Calculated properties

## TaW3S2Se4Te2 (P3m1)
rev-vdW-DF2 results
V/N: 21.3 Å³/atom

## CuO (copper monoxide) (R3m), under biaxial strain of +0.8% in the (0001) plane
DFT (r2SCAN) results
V/N: 11.2 Å³/atom
expt.: unstrained CuO (C2/c): volume 10.13 Å³/atom (diffraction)

## intermetallic Sc4Ir3 (R-3m)
DFT (r2SCAN) results
V/N: 18.6 Å³/atom

## ordered PbZnSe0.5Te1.5 (P3m1)
SevenNet-0+D3(BJ) (machine-learned potential) results
V/N: 34.3 Å³/atom

## ordered Mg0.2Hg0.4Zn0.4Se (I-4m2)
hybrid DFT (HSE06) results
V/N: 26.2 Å³/atom

## Th4N2As2SO (C222)
LAK results
V/N: 22.1 Å³/atom

## intermetallic Mn5NiCu4 (P3m1)
SevenNet-0 (machine-learned potential) results
remark: not the ground state
V/N: 11.4 Å³/atom

## Ag2Hg2TiS4 (I-42m)
DFT (r2SCAN) results
V/N: 22.8 Å³/atom

## ordered Zr1.5Ti0.5NbGe2 (Amm2)
DFT (PBEsol) results
V/N: 17.5 Å³/atom

## Ba3OS2 (P-3m1), P3m1-ordered, unlike-pair fraction 17%
DFT (r2SCAN) results
V/N: 28.7 Å³/atom

## NiAg2In3 (P3m1)
DFT (r2SCAN) results
V/N: 19.7 Å³/atom

## GaLuO3 (gallium lutetium oxide) (R3m)
rev-vdW-DF2 results
V/N: 13.0 Å³/atom

## TiIr4Ge3 (titanium iridium germanide) (I4/mmm)
BEEF-vdW results
V/N: 15.1 Å³/atom

## Sc2CoAl4Ge2 (scandium cobalt aluminum germanide) (I4/mmm)
DFT (r2SCAN) results
V/N: 16.8 Å³/atom

## intermetallic Sc4RuAu2Ga (R-3m)
r²SCAN+rVV10 results
V/N: 18.3 Å³/atom

## Pd6Cu2B (palladium copper boride) (Fm-3m)
DFT (PBEsol) results
V/N: 13.5 Å³/atom